DFT results

We ran DFT-r2SCAN on rubidium lithium actinium fluoride (RbLi2AcF6) in P4/mmm, No. 123 (remark: without LO-TO splitting) and found that its highest-frequency Γ mode without LO–TO splitting is 447 cm-1.

We ran r²SCAN+rVV10, averaged at 300 K on Cs2GaSbCl6 in Fm-3m, No. 225 and found that its avg. m_h* is 0.07 mₑ.

When Heusler Pd2TiSn is calculated with DFT-r2SCAN, the width of the hyperbolic energy window is 0.00 eV, the chroma C* is 7, the CIE L* is 75, the CIELAB a* is -5, the b* value is 5 and the plasma energy (minimum over polarisation directions) is 3.75 eV.

When tetragonal LaVO4 in I41/amd, No. 141 is calculated with DFT-HSE06, the computed energy band gap is 4.58 eV. As measured, LaVO4 (monoclinic monazite, P21/c) has a band gap of 3.4 eV (powder, 300 K, diffuse reflectance).

We ran DFT-r2SCAN on calcium magnesium germanide (CaMgGe) in Pnma, No. 62 and found that its density is 3.28 g cm⁻³, its energy above the convex hull of competing phases is -93 meV/atom and its energy of cohesion is 3.22 eV per atom.

When NaInTeSe in Fmmm, No. 69 is calculated with r²SCAN+rVV10, the total magnetic moment per atom is 0.00 μB/atom.

We ran r²SCAN+rVV10 on RbICl4 in C2/c and found that its total magnetic moment per atom is 0.00 μB/atom.

We ran r²SCAN+rVV10 on TlPbTe2Cl2 in P21/m, No. 11 and found that its cell volume per atom is 29.7 Å3/atom.

We ran r²SCAN, for the best-conducting or the mean polarisation on Lu4Pt3 intermetallic in P4/mmm, No. 123 and found that its lowest plasmon energy for the most conductive or the average polarisation is 12.05 eV.

When tin sulfide (SnS) in Pnma, No. 62 is calculated with HSE06+D3, the computed smallest direct gap is 1.24 eV, the density is 5.40 g cm⁻³ and the energy above the convex hull of competing phases is -101 meV/atom. When it is measured, the smallest direct gap is 1.3 eV (orthorhombic, approximate) and the density is 5.08 g/cm³ (288 to 298 K).

When RbUO3Cl in P21/m, No. 11 is calculated with DFT-HSE06, the computed energy band gap is 3.81 eV.

When sodium indium sulfide (Na16In4S7) in Cmmm, No. 65 is calculated with r²SCAN+rVV10, the cell volume per atom is 23.4 Å3/atom.